Computed values

| crystal | symmetry | system | theory | result | observed |
|---|---|---|---|---|---|
| Al₄Ga₂N₃Sb₃ | P3m1, no. 156 | at 2 GPa | LDA | calculated electronic band gap 0.00 eV | - |
| ordered Si₀.₂₅Ge₀.₇₅O₂ | Immm, no. 71 | - | PBE | cell parameter a 5.687 Å; unit-cell parameter b 6.224 Å; c-axis length 6.248 Å; theoretical density 5.615 g/cm^3; mean NN distance 1.842 Å | - |
| PbIn₃Ag₃Sb | Pm, no. 6 | - | PET-MAD-S 1.6 (machine-learned potential) | bulk modulus K 55 GPa | - |
| yttrium niobate | P4̄m2, no. 115 | - | HSE06 | calculated electronic band gap 3.15 eV | YNbO4 (monoclinic fergusonite, C2/c): band gap 4.55 eV (powder, UV-vis diffuse reflectance) |